Simulation summary

Formula  Symmetry  System  Theory  Remark  Result  measured
Os  P63/mmc  at 3 GPa  DFT (PBE)  -  density of states within about 0.2 eV of the Fermi level 0.595 states/eV per atom; mean Fermi velocity 7.751 10⁵ m/s; Drude plasma energy (mean over directions) 8.418 eV; Drude plasma energy (in the basal plane) 7.932 eV; Drude plasma energy (along c) 9.313 eV; resistivity times mean free path, ρλ (mean over directions) 5.560 10⁻¹⁶ Ω m²  -
hexagonal mercury sulfide (HgS)  P6_3mc, hexagonal  -  DFT (PBEsol)  -  elastic constant C44 13.28 GPa; Poisson's ratio (Hill average) 0.380; longitudinal speed of sound in a polycrystal 3.270 km/s; transverse speed of sound in a polycrystal 1.441 km/s; elastic Debye temperature 164.5 K  HgS (cinnabar, P3121): longitudinal speed of sound 2.4 km/s, transverse speed of sound 1.27 km/s; HgS (phase not stated): Debye temperature 152 K (calorimetric, extrapolated to 0 K)
beta-Li3N  -  uniaxial strain ε = +1.5% along [1-100]  DFT (PBEsol)  -  shear modulus (Hill average) 45.47 GPa; Young's modulus (Hill average) 110.9 GPa; energy relative to the unstrained cell 0.573 meV/atom; uniaxial stress, positive in tension 1.419 GPa; Poisson's ratio (Hill average) 0.219  -
tetragonal Ti-Ag-Cu-Ru compound TiAgCuRu  P4mm, tetragonal  same cell size and shape as TiAgCuAl  DFT (PBEsol)  -  mean distance to the nearest neighbour 2.602 Å; mean distance from the Ru site to its 12 nearest neighbours 2.675 Å  -
c-BAs  -  -  AM05  -  static permittivity 9.9  -
AlB2N2P  I-4m2  -  DFT (PBEsol)  -  energy of formation -0.69 eV per atom  -
cubic magnesium zinc oxide (Mg3ZnO4)  Pm-3m, cubic  (001) in-plane biaxial strain of -2%  PET-MAD-S 1.6 (machine-learned potential)  -  energy relative to the unstrained cell 8.056 meV/atom; mean in-plane stress, positive in tension -7.246 GPa  -
tetragonal W-Ta-Al compound WTaAl2  P4/mmm, tetragonal  -  DFT-LDA  without LO-TO splitting  top optical phonon 332 cm⁻¹  -
orthorhombic indium iodide (InI)  Cmcm, orthorhombic  4 GPa  DFT (PBEsol)  -  bulk modulus 42 GPa  -
griceite (LiF)  -  uniaxial strain ε = +2% along [001]  PET-MAD-S 1.6 (machine-learned potential)  -  volume 8.1 Å³ per atom  unstrained LiF (Fm-3m): volume 8.17 Å³/atom (diffraction)
rhombohedral VNbCS  R3m, rhombohedral  -  DFT (PBEsol)  -  resistivity at 300 K 26.5 μΩ cm  -
B2 TiRu  Pm-3m, cubic  -  DFT (PBEsol)  -  density of states within about 0.2 eV of the Fermi level 0.268 states/eV per atom; Drude plasma energy (mean over directions) 4.975 eV; resistivity times mean free path, ρλ (mean over directions) 14.48 10⁻¹⁶ Ω m²  -
zircon-type ScPO4  I41/amd  -  PET-OMAD-S (machine-learned potential)  without LO-TO splitting  top optical phonon 1052 cm⁻¹  -
zinc-blende AlAs  F-43m  +2% biaxial strain in the (111) plane, other dimensions held  GW (G0W0@PBEsol)  -  theoretical band gap 1.90 eV  unstrained AlAs (zincblende, F-43m): band gap 2.13 eV (300 K, indirect)
MgCu2-type LaAl2  -  -  DFT (PBEsol)  -  density of states within about 0.2 eV of the Fermi level 0.641 states/eV per atom; Drude plasma energy (mean over directions) 3.726 eV; resistivity times mean free path, ρλ (mean over directions) 15.72 10⁻¹⁶ Ω m²  -
cubic Nb-Cu-Al compound NbCu2Al  Fm-3m, cubic  -  DFT (PBEsol)  -  volume 13.8 Å³ per atom  -
trigonal indium scandium nitride (InScN2)  P3m1, trigonal  -  PET-OMAD-S (machine-learned potential)  -  shear modulus (Hill average) 46.85 GPa; Young's modulus (Hill average) 126.4 GPa; elastic constant C11 219.1 GPa; elastic constant C12 120.9 GPa; elastic constant C13 101.5 GPa; elastic constant C33 180.6 GPa  -
cubic ReO3  -  5 GPa  SevenNet-0 (machine-learned potential)  without LO-TO splitting  top optical phonon 634 cm⁻¹  -
tetragonal Al4SbAs3  I-42m, tetragonal  -  PET-OMAD-S (machine-learned potential)  -  shear modulus (Hill average) 34.82 GPa; Young's modulus (Hill average) 88.01 GPa; elastic constant C11 93.32 GPa; elastic constant C12 46.38 GPa; elastic constant C13 46.71 GPa; elastic constant C33 92.91 GPa  -
orthorhombic Ti-Mo compound TiMo3  Cmmm, orthorhombic  -  PET-OMAD-S (machine-learned potential)  -  bulk modulus 210 GPa  -
rhombohedral hafnium zirconium carbide (HfZrC)  R3m, rhombohedral  -  PET-OMAD-S (machine-learned potential)  -  shear modulus (Hill average) 39.16 GPa; Young's modulus (Hill average) 106.2 GPa; elastic constant C11 250.0 GPa; elastic constant C12 67.71 GPa; elastic constant C13 63.43 GPa; elastic constant C33 219.1 GPa  -
hexagonal chromium carbide (CrC2)  P6_222, hexagonal  -  DFT-LDA  -  density of states within about 0.2 eV of the Fermi level 0.499 states/eV per atom  -
vacancy-ordered double perovskite Cs2SnCl6  Fm-3m  -  DFT-LDA  -  theoretical band gap 2.39 eV  optical gap 3.97 eV (cubic vacancy-ordered double perovskite, powder, UV-visible reflectance/absorption)
hexagonal close-packed K  -  -  PBE+D4  doubtful: the cell may not be fully relaxed  volume 72.6 Å³ per atom  K (Im-3m): volume 75.62 Å³/atom (diffraction)
rock-salt BaS  -  -  GW (G0W0@PBEsol)  -  theoretical band gap 3.40 eV  band gap 3.8 eV (rock salt)
tetragonal Al2SbAs  P-4m2, tetragonal  -  MS2  doubtful: it includes the strain energy of another functional's geometry  energy of mixing from AlAs and AlSb in the F-43m structure 36.56 meV/atom  -
VP  P63/mmc  on the lattice of TiP  DFT (PBEsol)  -  density of states within about 0.2 eV of the Fermi level 1.128 states/eV per atom  -
rhombohedral tin nitride (SnN3)  R-3m, rhombohedral  -  DFT (PBEsol)  -  energy of formation 0.72 eV per atom  -
c-BP  -  -  DFT (PBEsol)  -  static permittivity 9.4  static permittivity 11 (cubic, 298 K)
trigonal gallium indium phosphide (Ga2InP3)  P3m1, trigonal  -  PET-MAD-S 1.6 (machine-learned potential)  -  mean lattice thermal conductivity at 300 K 37.81 W/(m K); lattice thermal conductivity across the c axis at 300 K 41.40 W/(m K); lattice thermal conductivity along the c axis at 300 K 30.63 W/(m K); mean lattice thermal conductivity at 300 K with a single isotope of each element 39.06 W/(m K)  -
hexagonal Tl  P6_3/mmc, hexagonal  -  AM05  -  volume 29.6 Å³ per atom  volume 28.57 Å³/atom (297 K, diffraction)
InGaP2  P3m1  +1.2% uniaxial strain along [0001]  GW (G0W0@PBE)  -  theoretical smallest direct gap 1.350 eV  unstrained Ga0.5In0.5P (alloy, F-43m): band gap 1.9 eV (298 K, direct, disordered, lattice-matched to GaAs, spectroscopic ellipsometry)